## W3Mo2S10, neutral W-on-Mo antisite (site 1 of 2) in a sheet, 30-atom cell
HSE06 results
IP: 6.20 eV

## CdI2-type silicon disulfide (P-3m1), selenium at the sulfur position, 5.56% Se
HSE06+D3 results
computed largest Eg near the Fermi energy: 2.121 eV
computed ε(lowest unoccupied) − ε(highest occupied): 2.121 eV

## GaNiAg2F8 (Cmmm)
PBEsol results
atomic volume: 13.4 Å³ per atom

## SrPdSi3 (I4mm), Ge substituting for Si (5-fold site), 1 in 27
r2SCAN+SOC results
density of states within about 0.4 eV of the Fermi energy: 0.312 states/eV per atom

## Sn4CaSe5 (Immm), neutral tin vacancy (site 2 of 2), 30-atom cell, from the pure elements
r2SCAN+rVV10 results
formation energy E_f: 0.74 eV

## RuCo2CuAl4 (I4/mmm), (100) surface, 5.9 Å film
PBEsol results
surface energy σ: 2.28 J m⁻²

## Y2GeMoO8 (I-4), In substituting for Ge, 1 in 4
mBEEF results
total spin moment ms of the cell: 1 Bohr magnetons
largest local magnetic moment (spin contribution): 0.117 Bohr magnetons

## Ga2Pt4Ca3 (C2/m), (010) face, 8.5 Å film
TM results
remark: doubtful: it includes the strain energy of another functional's geometry
surface energy σ: 1.32 J m⁻²

## InZnAg5 (P4/mmm), magnesium at the indium position, 1 in 4
r2SCAN+rVV10 results
energy of substitution: -0.24 eV

## CoAsO4 (C2/m), free-standing 2D crystal, 4 layers
rVV10 results
IP: 7.36 eV

## RuOsTiSi (F-43m), niobium at the titanium position, 25% Nb
PBEsol results
density of states within about 0.4 eV of the Fermi energy: 0.626 states/eV per atom

## Ir2MnHf (Fm-3m), (110) face, 4.4 Å film
PBEsol results
surface energy σ: 2.07 J m⁻²

## Al5Ag6 (Cm), lead at the aluminum position (next to 4 Ag and 8 Al), 1 in 15
r2SCAN results
cell parameter a: 14.81 Å
unit-cell parameter b: 2.990 Å
c lattice constant: 8.437 Å
average distance from the dopant site to its 12 nearest neighbors: 3.004 Å
ΔV_atom/V_atom: 2.935 %

## CsCO3 (R-3c)
HSE06 results
computed E_gap: 0.00 eV

## HfSnK2Se4 (P2/m), indium at the tin position, 1 in 4
r2SCAN+rVV10 results
computed largest Eg near the Fermi energy: 0.520 eV
computed ε(lowest unoccupied) − ε(highest occupied): 0.000 eV

## MnLaSi (P4/nmm)
PBEsol results
density of states within about 0.4 eV of the Fermi energy: 0.857 states/eV per atom
spin polarisation of the electronic states near the Fermi level: -47.20 %
largest local magnetic moment (spin contribution): 1.778 Bohr magnetons
expt.: ordered moment = 3.27 μB (for Mn, at 1.4 K, by neutron diffraction, on a polycrystal)

## Ca7Ba2Se3Te6 (Cm)
PET-MAD-S 1.6 (machine-learned potential) results
formation energy: -2.06 eV atom⁻¹

## Zn2Hg2SeTe3 (P-4m2), vanadium at the zinc position, 1 in 8
r2SCAN results
total spin moment ms of the cell: 2.926 Bohr magnetons
largest local magnetic moment (spin contribution): 2.526 Bohr magnetons

## FeMnB2 (Amm2), (010) face, 5.8 Å film
PBEsol+DMFT results
computed E_gap: 0.00 eV

## CoTiGe (P6_3mc), (10-10) face, 13.7 Å film
vdW-DF3-opt1 results
workfunction: 4.89 eV

## NaHfZr2O6 (Cm)
r2SCAN results
density ρ: 6.240 g/cm^3
nearest-neighbor distance averaged over all atoms: 2.087 Å
cell parameter a: 14.44 Å
unit-cell parameter b: 3.180 Å
c lattice constant: 5.572 Å
conventional unit cell angle β: 93.05 deg

## anosovite-type tantalum(V) nitride
r2SCAN results
cell parameter a: 3.880 Å
unit-cell parameter b: 10.28 Å
c lattice constant: 10.31 Å
density ρ: 9.902 g/cm^3
nearest-neighbor distance averaged over all atoms: 1.998 Å
average distance from Ta to its 6 nearest neighbors: 2.090 Å
expt.: a = 3.893, b = 10.264, c = 10.264 Å (diffraction, on the paper's own axes), density = 9.85 g/cm³

## Pb6Se5Te (C2/m), (010) face, 19.6 Å film
r2SCAN results
IP: 4.59 eV

## AlCr2Ti2C3 MAX phase, hafnium at the titanium position, 8.33% Hf
PBEsol results
cell parameter a: 2.946 Å
c lattice constant: 22.59 Å
average distance from the dopant site to its 6 nearest neighbors: 2.195 Å
ΔV_atom/V_atom: 1.169 %

## Mo2CrPtN (P4/mmm), neutral Mo vacancy, 30-atom cell
PBEsol+DMFT results
largest long-lived d-shell local moment in the paramagnetic state: 1.593 Bohr magnetons
largest instantaneous d-electron local moment: 2.556 Bohr magnetons

## chalcopyrite copper aluminum diselenide, boron at the aluminum position, 1 in 8
LDA results
remark: doubtful: it includes the strain energy of another functional's geometry
energy of substitution: 2.25 eV

## Ga2MgTe4 (R-3m)
r2SCAN+D3(BJ) results
hole effective mass mh* harmonically averaged over directions: 0.968 m0

## Ga2IrCr (Fm-3m), (110) face, 10.7 Å film
PBEsol+DMFT results
largest long-lived d-shell local moment in the paramagnetic state: 3.841 Bohr magnetons
largest instantaneous d-electron local moment: 4.014 Bohr magnetons

## NiZrB4 (Cmmm), (010) face, 9.1 Å film
PET-OMat-S (machine-learned potential) results
surface energy σ: 2.52 J m⁻²

## La5CaS8 (I-4)
r2SCAN results
density of states within about 0.4 eV of the Fermi energy: 0.541 states/eV per atom

## Au3BaSi (I4mm)
PBEsol results
remark: without LO-TO splitting
top zone-centre optical mode: 308 cm⁻¹

## CaSi2O5 (P-1), B substituting for Si (site 2 of 5), 1 in 8
HSE06 results
cell parameter a: 6.519 Å
unit-cell parameter b: 7.115 Å
c lattice constant: 8.432 Å
average distance from the dopant site to its 6 nearest neighbors: 1.891 Å
ΔV_atom/V_atom: 6.103 %